Computed values

LiPbTiH6 in P4_2/mmc | AM05 (remark: doubtful: it includes the strain energy of another functional's geometry) | formation energy 0.13 eV/atom
PbIn2O4 in Ama2 | MACE-MPA-0 (machine-learned potential) | volume 19.5 Å³/atom
LaAgO2 in R-3m, at 10 GPa | GGA-PBEsol | volume 17.4 Å³/atom
La2FeTiS6 in Fm-3m | SevenNet-0 (machine-learned potential) | formation energy -1.41 eV/atom
TiInN2 in C2/m | GGA-PBE | lattice constant a 10.41 Å | lattice constant b 3.136 Å | lattice constant c 5.717 Å | density 6.868 g/cm³ | mean distance to the nearest neighbour 2.154 Å | β of the conventional cell 98.95 °
MgZn2Se3 in Imm2, uniaxial [001] strain of +3% | RPBE | electron effective mass 0.13 m_e
hcp Pt in P6_3/mmc | GGA-PBEsol (remark: without LO-TO splitting) | highest zone-center phonon 183 cm-1
SnSi3C4 in P-43m, uniaxial [111] strain of +1% | PBE0@PBE (remark: doubtful: the k-points may have missed a band edge, or a crossing of bands) | theoretical band gap 3.11 eV
Y2Sc2InN5 in R3m, -4.5% (11-20) biaxial strain, out-of-plane dimension fixed | GGA-PBE | theoretical smallest direct gap 1.096 eV
Co2Cu3 in R-3m, ε_biax = +1.5% in the (0001) plane | MACE-MPA-0 (machine-learned potential) | energy relative to the unstrained cell 5.665 meV/atom | mean in-plane stress, positive in tension 5.065 GPa
NbMoS3Se in P3m1 | DFT-LDA | density of states within about 0.2 eV of the Fermi level 0.454 states/eV per atom
Pb2ZrTiO6 in P4/mmm, started as Pmmm | LAK | theoretical band gap 2.15 eV
Zn2SSe in R-3m | PET-OMat-S (machine-learned potential) | formation energy -0.44 eV/atom
WV2MoO10, two-dimensional crystal | GGA-PBE | largest spin moment on one atom 0.889 μB
Sr3ZrTi2O9 in P-3m1, uniaxial [0001] strain of -1.5% | DFT-LDA | mean transverse strain 0.431 %
La2YLuO6 in P3m1, 1.5 GPa | HSE06@PBE | theoretical band gap 5.59 eV
Hf2Se3Te, two-dimensional crystal, biaxially strained in plane by +2.4% | PET-OMAD-S (machine-learned potential) | energy relative to the unstrained cell 8.824 meV/atom | mean in-plane stress, positive in tension 1.408 N/m
HfZrO4 in P-4m2 | GGA-PBEsol | elastic constant C33 325.2 GPa | elastic constant C44 29.50 GPa | Poisson's ratio (Hill average) 0.332
TlInTe5 in I-4, I-4 atomic arrangement with 33% mixed pairs | MACE-MPA-0 (machine-learned potential) | energy relative to the I-4 order with 100% unlike pairs -3.659 meV/atom
SnPBr in P3m1, at 0.5 GPa | rVV10 (remark: without LO-TO splitting) | highest zone-center phonon 292 cm-1
In2GaP3 in I-4m2, -3% (110) biaxial strain, out-of-plane dimension fixed | PET-MAD-S 1.6 (machine-learned potential) | energy relative to the unstrained cell 21.93 meV/atom | mean in-plane stress, positive in tension -5.298 GPa
GaAlB2N4 in Pmm2 | DFT-LDA | electron effective mass 0.51 m_e
In2AlGaO6 in R3, -3% (0001) biaxial strain, out-of-plane dimension fixed | PBE+D3 (remark: doubtful) | hole mass (harmonic mean over directions) 1.469 m_e
PbVGe2 in P3m1 | GGA-PBEsol (remark: doubtful) | magnetic moment 0.20 μB/atom
Li2HgBi in F-43m | r2SCAN+SOC | volume 22.9 Å³/atom
Ba3ZrTi2O9 in P4/mmm, ε_biax = -1% in the (001) plane | rigid-ion Morse (force field) | energy relative to the unstrained cell 2.583 meV/atom | mean in-plane stress, positive in tension -3.114 GPa
AuCu5I6 in P3m1 | DFT-LDA | theoretical band gap 1.05 eV
Ba2Cr2MnO8 in C2/m | PBE+U | magnetic moment 0.54 μB/atom
InSe, two-dimensional crystal | GGA-PBE | lattice constant a 4.069 Å | mean distance to the nearest neighbour 2.675 Å | height between the outermost atoms 5.375 Å | shortest distance from Se to its first shell of neighbours 2.675 Å | longest distance from Se to its first shell of neighbours 2.675 Å
LiInTe2 in R3m, ε_biax = -1% in the (0001) plane | mBJ | theoretical band gap 0.76 eV [observed: unstrained LiInTe2 (tetragonal, I-42d): band gap = 1.5 eV (direct)]
VReS3Se in P3m1, lattice fixed to that of SnReS3Se | HSE | magnetic moment 0.20 μB/atom
alpha-SnSe in Pnma, uniaxial [100] strain of +1% | rev-vdW-DF2 | volume 27.4 Å³/atom [observed: unstrained SnSe (Fm-3m): volume = 27.27 Å³/atom (diffraction)]